With r2SCAN+D3(BJ)-ATM, we obtain for rhombohedral CaY2TiO6 in R3 (remark: doubtful) a directionally averaged hole effective mass (harmonic mean) of 2.495 m0.
With HSE, we obtain for In4LaCd in P4/mmm a volume per atom of 26.9 Å³ per atom.
With GGA-PBEsol, we obtain for trigonal SrPbTeO6 in P312 (sheared by +3% between the [0001] and [11-20] axes) a lowest zone-centre optic mode frequency (negative when imaginary) of 85.66 cm-1, an average ε∞ of 3.970 and a directionally averaged long-wavelength refractive index of 1.992.
Calculations on Si5C3 in R3m (+2% uniaxial strain along [0001]) with HSE (remark: doubtful: the cell isn't fully relaxed) yield a computed band gap of 0.00 eV.
With EAM (force field), we obtain for orthorhombic PtPd2 in Cmcm (-4.5% [001] uniaxial strain) (remark: without LO-TO splitting) a top zone-centre optical mode of 212 cm-1.
Calculations on rhombohedral InGaZnO4 (indium gallium zinc oxide) in R3m (-2% biaxial strain parallel to (0001)) with r²SCAN yield a computed minimum direct band gap of 1.730 eV. As measured, unstrained InGaZnO4 (R-3m) has a band gap of 3.27 eV (powder, optical gap).
With MACE-MPA-0 (machine-learned potential), we obtain for Zr4N2TeSe in P-6m2 a volume per atom of 17.1 Å³ per atom.
Calculations on triclinic CuAgZnSiSTe3 in P1 with GGA-PBEsol yield a compression modulus of 59 GPa.
Calculations on IrGe in P63/mmc with GGA-PBEsol yield an elastic tensor component C13 of 152.9 GPa, an elastic tensor component C33 of 439.9 GPa, an elastic tensor component C44 of 121.3 GPa, a Poisson's ratio from the Hill-averaged bulk and shear moduli of 0.346, a polycrystalline longitudinal sound velocity of 4.719 km/s and a polycrystalline transverse sound velocity of 2.291 km/s.
Calculations on trigonal MgBe5S2Te4 in P3m1 (+1.5% [0001] uniaxial strain) with TPSSh yield a volume per atom of 21.6 Å³ per atom.
With SOGGA11, we obtain for IrPt2 in C2/m a computed band gap of 0.00 eV.
With GGA-PBEsol, we obtain for tetragonal In2GaP3 in I-4m2 (pressurized to 2 GPa) (remark: without LO-TO splitting) a top zone-centre optical mode of 352 cm-1.
With MACE-MPA-0 (machine-learned potential), we obtain for LuMgPO in R-3m a compression modulus of 98 GPa.
With MACE-MPA-0+D3(BJ) (machine-learned potential), we obtain for monoclinic Li5InO4 in C2/m a formation energy of -1.93 eV per atom.
Calculations on spinel cadmium indium oxide (-1% [001] uniaxial strain) with r2SCAN+D4 yield a volume per atom of 13.8 Å³ per atom. As measured, unstrained CdIn2O4 (Fd-3m) has a volume of 13.75 Å³/atom (diffraction).
With LDA, we obtain for Cu2HgTiTe4 in I-42m (remark: without LO-TO splitting) a top zone-centre optical mode of 292 cm-1.